First-principles data

| Formula | Symmetry | Case | observed | Functional | Remark | Result |
|---|---|---|---|---|---|---|
| (0001) beta-Si$_3$N$_4$ surface | - | 7.3 Å thick film | bulk Si3N4 (amorphous): band gap = 5.0 eV (approximate value) | hybrid DFT (HSE06) | - | calculated energy gap 3.13 eV |
| BiSbSeTe2 | - | sheet | - | DFT (PBE) | doubtful | CBM depth below vacuum 4.51 eV |
| (110) PtVSi surface | F-43m | 8.2 Å thick film | - | DFT (PBEsol) | - | surface energy 1.94 J m-2 |
| CaPbSn2 | P2/m | neutral Sn vacancy (site 3 of 4), 24-atom cell, from the pure elements | - | DFT (PBEsol) | doubtful: it includes the strain energy of another functional's geometry | energy of formation 0.97 eV |
| wurtzite SiGe | P63mc | (10-10) surface, 6.8 Å film, hydrogen-capped | - | DFT (LDA) | - | CBM depth below vacuum 3.56 eV |
| (001) MgGeO$_3$ surface | C2/m | 17.8 Å thick film | bulk MgGeO3 (Pbca): optical gap = 5.68 eV (polycrystal, 295 K, diffuse reflectance) | HSE06@PBE | - | calculated direct band gap 4.112 eV |
| Ag | I4/mmm | - | - | PW91 | - | electronic DOS in a window of about ±0.4 eV centered on the Fermi energy 0.268 states/eV per atom |
| ZnSnO3 | C2/m | (100) surface, 12.6 Å film | - | HSE06@PBE | - | CBM depth below vacuum 5.29 eV |
| Sn$_2$CuAu | P312 | - | - | r2SCAN+D3(BJ) | - | electronic DOS in a window of about ±0.4 eV centered on the Fermi energy 0.326 states/eV per atom |
| Mo$_2$Ta$_2$CN$_3$ | P3m1 | V$_{\mathrm{N}}^{×}$ defect (site 1 of 3), 32-atom supercell | - | DFT (PBEsol) | - | average nearest-neighbor outward relaxation at the defect site 0.017 Å; largest displacement of a host atom 0.081 Å |
| Li$_2$CsCl$_3$ | Cmcm | - | - | MACE-MPA-0+D3(BJ) (machine-learned potential) | - | V/N 26.3 A^3/atom |
| SnPt2Se6 | P-3m1 | neutral O interstitial, 36-atom cell | - | DFT (LDA) | - | electronic DOS in a window of about ±0.4 eV centered on the Fermi energy 0.155 states/eV per atom |
| (11-20) In$_2$CS surface | R3m | 9.6 Å thick film | - | PBE0 | - | calculated energy gap 1.48 eV |
| ordered Rb$_2$Se$_{0.5}$S$_{0.5}$ | P4/mmm | - | - | DFT (PBEsol) | - | V/N 39.8 A^3/atom |
| VHfSe$_4$ | P2/m | - | - | PBE+D3(BJ) | - | mean interlayer spacing ⟨d⟩ 5.932 Å |
| SnHfO4 | Cmmm | neutral Hf vacancy, 24-atom cell | - | DFT (r2SCAN) | - | total magnetic moment per cell 4 μB; largest on-site spin moment 0.631 μB |